Simulation summary

formula; space group; case; method; remark; result; experiment
goslarite (ZnSO₄·7H₂O); -; -; vdW-DF2; -; "elastic stiffness c33 33.3 GPa; elastic stiffness c44 11.1 GPa; elastic stiffness c66 17.3 GPa"; -
CdS₄Yb₂ thiospinel; -; -; rev-vdW-DF2; -; formation energy from the elements -1.43 eV per atom; -
KAg2PS4; I-42m; -; GGA-PBEsol; -; cell volume per atom 21.9 Å^3/atom; volume = 22.56 Å³/atom (diffraction)
reedmergnerite (BNaO₈Si₃); -; -; SCAN; -; cell volume per atom 11.2 Å^3/atom; volume = 11.33 Å³/atom (diffraction)
orthorhombic Ge₃NiY; Cmmm; -; HSEsol; -; formation energy from the elements -0.70 eV per atom; -
cubic S₄TaTl₃; I-43m; -; HSE06+D3; -; calculated VBM–CBM gap 3.18 eV; band gap = 2.7 eV (optical absorption edge)
orthorhombic C₂Cr₃; Pnma; -; MS2; -; formation energy from the elements 0.02 eV per atom; formation enthalpy = -21.01 kcal/mol (orthorhombic)
tetragonal CeCoIn₅; P4/mmm; -; GGA-PBEsol; -; cell volume per atom 22.0 Å^3/atom; volume = 22.80 Å³/atom (diffraction)
orthorhombic GeP₄Rb₄Se₁₂; Pca2₁; -; optB86b-vdW; -; formation energy from the elements -0.55 eV per atom; -
orthorhombic Br₃Mo; Pmmn; -; optB86b-vdW; -; formation energy from the elements -0.55 eV per atom; Br3Mo (phase not stated): formation enthalpy = -284 kJ/mol (298 K)
trigonal F₆Rb₂Zr; P-3m1; -; GGA-PBEsol; -; cell volume per atom 17.3 Å^3/atom; volume = 17.60 Å³/atom (diffraction)
trigonal As₂Mn₂Zn; P-3m1; -; r2SCANh; -; spin contribution to the Mn magnetic moment 4.17 Bohr magnetons; -
cubic perovskite CaO₃Zr; -; -; B3LYP; -; cell volume per atom 14.1 Å^3/atom; volume = 12.99 Å³/atom (diffraction)
zinc-blende InP; F-43m; -; HSEsol; -; "highest vibrational frequency at Γ including longitudinal-transverse optical splitting 351 cm^-1; zone-centre longitudinal optic mode frequency 351 cm^-1"; zone-centre LO phonon = 345 cm⁻¹ (bulk reference value)
hexagonal PbSe₂Ta; P-6m2; -; r²SCAN; -; E_coh 4.72 eV per atom; -
B1 ClRb; -; -; BEEF-vdW; -; νTO(Γ) 104 cm^-1; zone-centre TO phonon = 119 cm⁻¹ (far-infrared spectroscopy)
orthorhombic CaIrO₃; Cmcm; -; r²SCAN; -; cell volume per atom 11.3 Å^3/atom; volume = 11.31 Å³/atom (293 K, diffraction)
AgPd(IO3)3; P-1; -; MS2; -; cell volume per atom 15.7 Å^3/atom; volume = 15.61 Å³/atom (173 K, diffraction)
monoclinic NaS₂Sb; C2/c; -; r2SCANh; -; calculated VBM–CBM gap 1.72 eV; band gap = 1.73 eV (monoclinic, powder, 300 K, UV-Vis diffuse reflectance)
cubic S₄Sc₂Zn; Fd-3m; -; r²SCAN; -; formation energy from the elements -1.85 eV per atom; -
monoclinic As₂K₃S₈Sm; C2/c; on the r2SCAN+rVV10 structure; PBE0; 4f levels left out; calculated min. direct gap 3.62 eV; band gap = 2.2 eV (UV/vis/NIR spectroscopy)
trigonal Cr₂N; P-31m; -; r²SCAN; -; spin contribution to the Cr magnetic moment 2.00 Bohr magnetons; -
orthorhombic CdEuGeS₄; Ama2; -; r²SCAN; -; E_coh 3.84 eV per atom; -
wurtzite CdS; P6₃mc; -; rev-vdW-DF2; -; formation energy from the elements -0.66 eV per atom; formation enthalpy = -161.9 kJ/mol (single crystal, 298 K)
hexagonal HoMnO₃; P6₃cm; -; LAK; -; B0 167 GPa; -
Cr2GeC MAX phase; P63/mmc; -; rev-vdW-DF2; -; formation energy from the elements -0.12 eV per atom; -
tetragonal MnSn₂; I4/mcm; -; LDA; -; net spin moment 0.61 μB/atom; -
δ-NV; -; -; revPBE; -; "elastic stiffness c33 525 GPa; elastic stiffness c44 123 GPa; elastic stiffness c66 123 GPa"; NV (Fm-3m): C44 = 133 GPa (film, line-focus acoustic microscopy)
Li2In2GeSe6; Cc; -; r²SCAN; -; cell volume per atom 26.5 Å^3/atom; volume = 25.68 Å³/atom (296 K, diffraction)
Tl2TeBr6; P4/mnc; -; r2SCANh; -; formation energy from the elements -0.71 eV per atom; -
tetragonal K₃NaSe₈Sn₃; P4/nbm; -; r²SCAN; -; E_coh 3.16 eV per atom; -
rock-salt SeSr; Fm-3m; -; HSEsol; -; calculated min. direct gap 3.58 eV; smallest direct gap = 4.47 eV (NaCl structure, 2 K, at X)